Simulation summary

r2SCAN+rVV10 predicts that a Ru_{Hf} center in 1T-hafnium diselenide (with 25% ruthenium) has a calculated largest eigenvalue gap in the neighborhood of the Fermi level of 0.361 eV and a calculated electronic gap between occupied and empty levels of 0.000 eV. When undoped HfSe2 (P-3m1) is measured, the band gap is 1.1 eV.

r2SCAN+rVV10 gives a V_{Pt}^× center (next to 10 Fe and 2 Ni) in Fe8NiPt3 (space group #47) (48-atom supercell, referenced to the pure elements) (remark: doubtful: it includes the strain energy of another functional's geometry) a formation energy E_f of 3.23 eV.

PBEsol+SOC predicts that a Sm_{La} center in LaO12Sb5 (space group #166) (1 in every 4 substituted) has a total spin moment per cell of 4.959 Bohr magnetons, a maximum spin magnetic moment on a single atom of 4.973 Bohr magnetons and a maximum on-site orbital magnetic moment (absolute value) of 1.815 Bohr magnetons.

DFT (PBEsol) gives Ag2GaPdY4 (space group #166) an E_f of -0.56 eV atom⁻¹.

r2SCAN+D3(BJ)-ATM gives an Al_{Ga} center (6-fold site) in Cu2Ga9Y3 (space group #12) (1 in every 18 substituted) (remark: doubtful: the cells may differ in a second way, such as a distortion that only some of them made, so their differences needn't come from the stated change) an energy of substitution of -0.03 eV.

r2SCAN meta-GGA gives the (110) surface of TiVZn4 (space group P4/mmm) (7.7 Å film) (remark: doubtful) a calculated Eg of 0.00 eV.

TASK predicts that a S_{O} center in EuMoO4 (europium(II) molybdate) (space group #15) (1 in every 16 substituted) has a total spin moment per cell of 28 Bohr magnetons and a maximum spin magnetic moment on a single atom of 6.360 Bohr magnetons.

HSE06 hybrid DFT predicts that the (110) surface of RuPdGa2 (space group Fm-3m) (10.7 Å film) (remark: doubtful) has an electronic density of states near the Fermi level (within about 0.2 eV) of 0.272 states/eV per atom.

PET-MAD-S 1.6 (machine-learned potential) predicts that SrSn5 (space group Immm) has a compression modulus of 39 GPa.

r2SCAN+D3(BJ) predicts that As2La2Pt (space group #194) has an electronic density of states near the Fermi level (within about 0.4 eV) of 0.211 states/eV per atom.

AM05 gives an O_{F} center in CuF6Rh (space group #163) (with 2.78% oxygen) a total spin moment per cell of 12.99 Bohr magnetons and a maximum spin magnetic moment on a single atom of 0.865 Bohr magnetons.

r2SCAN meta-GGA predicts that Ta3Mo2Fe (space group P4/mmm) has an E_f of -0.13 eV atom⁻¹.

r2SCAN+rVV10 gives a Te_{i}^× center in ordered PdTe1.5Se0.5 (space group #4) (24-atom supercell, referenced to the pure elements) (remark: doubtful) a formation energy E_f of 2.51 eV.

PET-OMat-S (machine-learned potential) predicts that a Hg_{In} center (site 1 of 4) in Al3As6In4P (space group #160) (1 in every 12 substituted) has an energy of substitution of 1.08 eV.

WC predicts that a (001)-oriented GaMg8 surface (space group #139) (4.4 Å thick film) has an electronic density of states near the Fermi level (within about 0.2 eV) of 0.618 states/eV per atom.

mBEEF gives a Sn_{Sb} center in BiCu2K4Sb (space group #38) (1 in every 4 substituted) (remark: doubtful) a total spin moment per cell of 0.500 Bohr magnetons and a maximum spin magnetic moment on a single atom of 0.124 Bohr magnetons.